When orthorhombic C2 Mo2 N1 Nb1 [Amm2, orthorhombic] is calculated with PBEsol, the formation energy from the elements is -0.52 eV atom⁻¹. We ran optB88-vdW on monoclinic Al1 Ga1 S8 W2 [Cm, monoclinic] and found that its density of states within about 0.4 eV of the Fermi energy is 0.186 states/eV per atom. When tetragonal Bi1 S4 Tl3 [I4/mmm, tetragonal] is calculated with HSE06, the formation energy from the elements is -0.22 eV atom⁻¹. We ran HSE06 on cubic Lu1 O2 Sc1 Yb6 [Fm-3m, cubic] and found that its density of states within about 0.2 eV of the Fermi energy is 0.644 states/eV per atom. We ran PET-OMat-S (machine-learned potential) on rhombohedral Ca1 N2 Zr1 [R-3m, rhombohedral] and found that its volume per atom is 13.4 Å3/atom. When Mo4Pt3Cu [Cmm2] is calculated with PBEsol, the calculated energy band gap is 0.00 eV. When tetragonal Bi1 O4 Sb1 [I41/a, tetragonal] is calculated with PBEsol, the calculated direct gap Eg,dir is 2.319 eV. We ran M11-L on trigonal Hg1 S2 Se2 Zn3 [P3m1, trigonal] and found that its orientationally averaged effective hole mass (harmonic average) is 0.412 m₀. We ran PET-OMat-S (machine-learned potential) on orthorhombic Mg1 O3 Zn2 [Cmc21, orthorhombic] and found that its average κL at 300 K is 24.71 W/(m·K) and its lattice thermal conductivity (κxx + κyy + κzz)/3 at 300 K with one isotope per element is 26.20 W/(m·K). We ran DD-r2SCANH on Ca3CdO4 [Pmmm] (-0.5% biaxial strain in the (001) plane) and found that its calculated energy band gap is 4.86 eV. We ran r²SCAN on monoclinic Cu2 Sn2 Sr1 [C2/m, monoclinic] ([001] axis strained uniaxially by +2%) and found that its density of states within about 0.2 eV of the Fermi energy is 0.363 states/eV per atom, its E_strain is 2.700 meV per atom and its tension-positive uniaxial stress is 2.164 GPa. We ran optB88-vdW on monoclinic Cs1 Hg2 Rb1 S4 Tl2 [P2, monoclinic] and found that its formation energy from the elements is -0.66 eV atom⁻¹. We ran optB88-vdW on rhombohedral Ba2 La1 O6 Ru1 [R-3, rhombohedral] (uniaxial [11-20] strain of +2%, laterally clamped) (remark: not the ground state) and found that its largest local spin magnetic moment μ_spin is 1.963 Bohr magnetons. Experimentally, unstrained Ba2 La1 O6 Ru1 (P-1) has an ordered moment of 1.96 μB (powder, for Ru, neutron diffraction). We ran GFN1-xTB (tight binding) on diamond cubic Sn (+2.4% equibiaxial strain in (001)) and found that its E_strain is 7.109 meV per atom and its mean in-plane normal stress in the tension-positive convention is 1.357 GPa. When monoclinic B4 N3 P1 [Pm, monoclinic] is calculated with PBEsol, the aggregate compressional wave velocity VP is 13.84 km s⁻¹, the transverse elastic wave velocity in the polycrystal is 8.890 km s⁻¹ and the Debye temperature from elastic constants is 1501 K. We ran rMS-RPBEl on TaAu [P4/nmm] (4 + 4 superlattice) and found that its calculated energy band gap is 0.00 eV. We ran r²SCAN on orthorhombic Ge1 Mg1 O4 Zn1 [Imma, orthorhombic] and found that its formation energy from the elements is -2.15 eV atom⁻¹. When B1 AlN is calculated with PBEsol, the average κL at 300 K is 76.35 W/(m·K) and the lattice thermal conductivity (κxx + κyy + κzz)/3 at 300 K with one isotope per element is 76.42 W/(m·K). As measured, AlN (P63mc) has a thermal conductivity of 170 W/(m K) (packaging material). When trigonal Cs1 I3 Tl2 [P-3m1, trigonal] is calculated with RPA@r2SCAN, the formation energy from the elements is -1.21 eV atom⁻¹. When monoclinic In1 O6 Sr2 Ta1 [C2/m, monoclinic] is calculated with TASK, the calculated direct gap Eg,dir is 5.301 eV. In experiments on In1 O6 Sr2 Ta1 (P21/c), the band gap is 3.84 eV (powder, diffuse reflectance). When orthorhombic O4 Pd1 Sr2 [Cmmm, orthorhombic] is calculated with PBEsol, the orientationally averaged effective hole mass (harmonic average) is 1.521 m₀, the modulus of rigidity (Hill average) is 46.54 GPa, the VRH Young's modulus is 120.1 GPa, the Voigt-Reuss-Hill Poisson ratio ν_VRH is 0.290 and the aggregate compressional wave velocity VP is 5.614 km s⁻¹. When tetragonal ordered Sn0.1Si0.9 [I-4, tetragonal] is calculated with r²SCAN, the volume per atom is 21.3 Å3/atom. When rhombohedral PrNiO3 is calculated with HSE06 (remark: doubtful: the run may have ended in a false, metastable or unconverged electronic or spin state), the largest local spin magnetic moment μ_spin is 1.561 Bohr magnetons. When AgZnAlTe3 [Cm] is calculated with PBEsol (remark: doubtful), the orientationally averaged effective hole mass (harmonic average) is 0.600 m₀. We ran r²SCAN on tetragonal Ag1 Ir7 [P4/mmm, tetragonal] (-1.5% equibiaxial strain in (110)) and found that its density of states within about 0.2 eV of the Fermi energy is 0.831 states/eV per atom, its E_strain is 10.98 meV per atom and its mean in-plane normal stress in the tension-positive convention is -8.379 GPa. When orthorhombic Pb1 Sn1 [Pmna, orthorhombic] is calculated with HISS, the calculated energy band gap is 0.00 eV. When trigonal Cd3 Ir2 [P-3m1, trigonal] is calculated with BEEF-vdW, the elastic stiffness constant C33 is 227.9 GPa, the elastic stiffness constant C44 is 24.35 GPa, the Voigt-Reuss-Hill Poisson ratio ν_VRH is 0.409, the aggregate compressional wave velocity VP is 3.329 km s⁻¹, the transverse elastic wave velocity in the polycrystal is 1.309 km s⁻¹ and the Debye temperature from elastic constants is 161.6 K. We ran r²SCAN on ScTa5 [P-62m] and found that its volumetric mass density is 13.72 g/cm³, its nearest-neighbor distance averaged over all atoms is 2.933 Å, its lattice parameter along the a axis is 5.189 Å, its unit-cell parameter c is 4.929 Å and its mean Ta-site bond distance (CN = 12) is 2.998 Å. We ran PBEsol on zinc-blende BAs (at 12 gigapascals) (remark: without LO-TO splitting) and found that its highest phonon wavenumber at q = 0 (without LO–TO splitting) is 743 cm-1. When BAs (zinc blende, F-43m) at ambient pressure is measured, the highest zone-centre phonon is 697.7 cm⁻¹ (single crystal, Raman spectroscopy). We ran HSE06 on tetragonal Co1 Ga2 Nb1 [P4/mmm, tetragonal] (remark: without LO-TO splitting) and found that its highest phonon wavenumber at q = 0 (without LO–TO splitting) is 246 cm-1. We ran PBEsol on chalcopyrite MgSiAs2 [I-42d, tetragonal] (-1.5% equibiaxial strain in (001)) and found that its E_strain is 2.131 meV per atom and its mean in-plane normal stress in the tension-positive convention is -0.997 GPa. We ran r²SCAN on MgCdSi2Sb3P [P1] and found that its orientationally averaged effective hole mass (harmonic average) is 0.202 m₀, its Γ-point frequency of the computational cell's topmost phonon branch is 430.1 cm-1 and its energy relative to the composition-weighted average of MgCdSi2P4 and MgCdSi2Sb4 in their I-4 forms is 23.94 meV per atom.